{"formula": "CdAs2O6", "sg": "P-31m", "case": "+2.25% uniaxial strain along [0001]", "xc": "PET-OMAD-S (machine-learned potential)", "strain energy [meV per atom]": 2.324, "uniaxial stress (+ tensile, − compressive) [GPa]": 2.925}
{"formula": "rock-salt ClCs", "xc": "LDA", "G_Hill [GPa]": 7.49, "VRH Young's modulus [GPa]": 19.93, "elastic tensor component C11 [GPa]": 47.02, "elastic tensor component C12 [GPa]": 5.83, "elastic tensor component C44 [GPa]": 3.19, "measured": "ClCs (cubic, Pm-3m): shear modulus = 10 GPa (polycrystal, 293 K), Young's modulus = 25 GPa (polycrystal, 293 K)"}
{"formula": "zinc-blende BP", "xc": "PBE0", "calculated lowest direct band-gap energy E_dir [eV]": 5.112, "measured": "BP (F-43m): smallest direct gap = 4.25 eV (film, photo- and electroreflectance)"}
{"formula": "MoPt", "sg": "Pmma", "case": "+2.25% biaxial strain in the (010) plane", "xc": "GGA-PBEsol", "longest Pt bond length in the first coordination shell [Å]": 2.850, "strain perpendicular to the (010) plane [%]": -1.132}
{"formula": "Sr2PBr", "sg": "R-3m", "xc": "PET-MAD-S 1.6 (machine-learned potential)", "E_form [eV atom⁻¹]": -1.89}
{"formula": "zinc-blende AlP", "sg": "F-43m", "case": "-1% biaxial strain in the (001) plane", "xc": "rSCAN", "cell volume per atom [Å^3/atom]": 20.3}
{"formula": "O2Si", "sg": "Cc, monoclinic", "case": "at 6 GPa", "xc": "GGA-PBEsol", "remark": "without LO-TO splitting", "highest-frequency Γ mode without LO–TO splitting [cm⁻¹]": 1261, "measured": "O2Si (rutile (stishovite), P42/mnm) at ambient pressure: highest zone-centre phonon = 967 cm⁻¹ (Raman scattering)"}
{"formula": "PbTiO3", "sg": "P4mm", "case": "+1.5% biaxial strain in the (001) plane", "xc": "GGA-PBEsol", "strain perpendicular to the (001) plane [%]": -3.298}